First-principles data

formula; space group; system; functional; result; expt.
alpha-SnSe; Pnma; sheet, 4 layers; optB88-vdW; ionisation energy 4.7 eV; SnSe (orthorhombic (GeS-type, Pnma)): ionisation energy = 4.92 eV ((100) face, XPS secondary cut-off)
SnSi3Ge4; P-43m; -; DFT (PBE); formation energy 0.1 eV per atom; -